Calculated properties

| Crystal | Symmetry | System | Method | Remark | Result | experiment |
|---|---|---|---|---|---|---|
| Ga3NO3 | P63/m | +1% biaxial strain in the (0001) plane | PET-OMAD-S (machine-learned potential) | - | volume 13.3 Å^3/atom | - |
| rock-salt BaTe | Fm-3m | +2.4% uniaxial strain along [001], other dimensions held | PBEsol0 | - | calculated band-gap energy 2.77 eV | - |
| Ti2N2O | Cmc21 | - | DFT-PBEsol | doubtful | direction-averaged hole mass m_h (harmonic mean) 1.786 mₑ | - |
| SnSi2C3 | P3m1 | -1% biaxial strain in the (0001) plane | DFT-PBEsol | - | calculated band-gap energy 0.32 eV | - |
| Mg2CdZnO4 | C2/m | +2% biaxial strain in the (100) plane, other dimensions held | DFT (LDA) | - | calculated band-gap energy 0.61 eV | - |
| Si5C3 | Cm | - | DFT-r2SCAN | - | shortest Si–neighbor distance in the first coordination shell 1.870 angstrom; distance from Si to its farthest first-shell neighbor 2.251 angstrom | - |
| WMoS2Se2 | P-6m2 | - | PET-OMAD-S+D3(BJ) (machine-learned potential) | - | volume 17.6 Å^3/atom | - |
| YbSi | Cmcm | +1.6% uniaxial strain along [100] | DFT-r2SCAN | - | lowest zone-center optical phonon frequency (negative if imaginary) 83.08 cm^-1 | - |
| BiSbTe3 | - | isolated sheet | DFT-PBEsol | - | lowest zone-center optical phonon frequency (negative if imaginary) 42.56 cm^-1 | - |
| Cu2Sb | P4/nmm | -1% uniaxial strain along [110] | PET-OMAD-S (machine-learned potential) | - | volume 15.7 Å^3/atom | unstrained Cu2Sb (P4/nmm): volume 16.28 Å³/atom (diffraction) |
| ordered W0.375Mo0.625N | P-3m1 | at 6 GPa | DFT-r2SCAN | - | average DOS within approximately ±0.4 eV of the Fermi level 0.347 states/eV per atom | - |
| PrFe3Ni | Pnma | - | DFT-PBE | - | formation energy from the elements 0.15 eV per atom | - |
| YIn4N5 | I4/m | - | PET-OMAD-S (machine-learned potential) | - | B_0 159 GPa | - |
| fluorite MgF2 | Fm-3m | - | rSCAN | - | lowest zone-center optical phonon frequency (negative if imaginary) 268.7 cm^-1 | - |
| CoNi2Sn6 | I4/mmm | - | SevenNet-0 (machine-learned potential) | - | lowest zone-center optical phonon frequency (negative if imaginary) 41.70 cm^-1 | - |
| WS2 | P63/mmc | +2% uniaxial strain along [11-20] | r²SCAN+D3(BJ) | - | strain energy 5.147 meV/atom; uniaxial stress σ (positive in tension) 4.495 GPa | - |
| ordered In0.75Al0.25P | R3m | - | GFN1-xTB (tight binding) | - | volume 25.1 Å^3/atom | - |
| CdPbSeTe | R3m | - | MACE-MPA-0 (machine-learned potential) | - | lowest zone-center optical phonon frequency (negative if imaginary) 46.58 cm^-1 | - |
| ordered MoS1.5Se0.5 | P2/m | - | GFN1-xTB (tight binding) | doubtful: it relaxed to a cell whose proportions differ from the given one's by over 8% | ΔE vs. Pmm2 order 4.536 meV/atom | - |
| sphalerite (ZnS) | - | +0.5% biaxial strain in the (001) plane | DFT-PBEsol | without LO-TO splitting | highest Γ-point phonon frequency 280 cm^-1 | unstrained ZnS (F-43m): highest zone-centre phonon 277.5 cm⁻¹ (16 K, Raman scattering) |
| MgSc2Se4 | Fd-3m | on the lattice of MgY2Se4 | DFT-PBE | - | average nearest-neighbour interatomic distance 2.750 angstrom; Sc-site bond length averaged over the 6 nearest neighbours 2.807 angstrom | - |
| Bi3Sb2Te5 | R-3m | - | DFT-PBEsol | - | average DOS within approximately ±0.2 eV of the Fermi level 0.559 states/eV per atom | - |
| alpha-quartz GeO2 | P3221 | - | PBE0 | - | calculated minimum vertical band gap 5.918 eV | band gap 6.6 eV (hexagonal, quartz type) |
| ScFeO3 | R3c | - | r²SCAN+rVV10 | - | average DOS within approximately ±0.2 eV of the Fermi level 0.336 states/eV per atom; electron spin polarization in an energy window around E_F -34.55 %; highest spin magnetic moment among all atomic sites 4.023 Bohr magnetons | ordered moment 3.71 μB (for Fe, 5 K, neutron powder diffraction) |
| Fe2O3 | R-3c | +0.5% uniaxial strain along [1-100] | DFT-PBE | - | average DOS within approximately ±0.2 eV of the Fermi level 0.759 states/eV per atom; electron spin polarization in an energy window around E_F -98.53 %; highest spin magnetic moment among all atomic sites 0.863 Bohr magnetons; strain energy -0.280 meV/atom; uniaxial stress σ (positive in tension) -0.138 GPa | unstrained Fe2O3 (α, corundum, R-3c): ordered moment 5 μB (for Fe) |
| Hf2ZrSiO8 | I-4m2 | +1.5% biaxial strain in the (001) plane | vdW-DF-cx | - | electron effective mass 0.60 mₑ | - |
| ordered Zr0.4Ti0.6N | R-3m | at 1.5 GPa | DFT-PBEsol | - | relative volume variation -0.531 % | - |
| In3GaTeSe3 | P3m1 | -3.6% uniaxial strain along [1-100] | PET-OMat-S+D3(BJ) (machine-learned potential) | - | volume 28.9 Å^3/atom | - |
| Ge5Sn | P2/m | -1.2% biaxial strain in the (001) plane | GFN1-xTB (tight binding) | - | strain energy 2.842 meV/atom; average in-plane stress (tensile positive) -1.494 GPa | - |
| CuBiC2O6 | R-3 | - | PBE+U+D3 | - | direction-averaged hole mass m_h (harmonic mean) 2.868 mₑ | - |
| NbNBr | - | sheet | DFT-PBE | doubtful | vacuum work function 4.72 eV | - |
| stishovite (SiO2) | - | - | MACE-MPA-0 (machine-learned potential) | - | volume 8.1 Å^3/atom | volume 7.77 Å³/atom (300 K, diffraction) |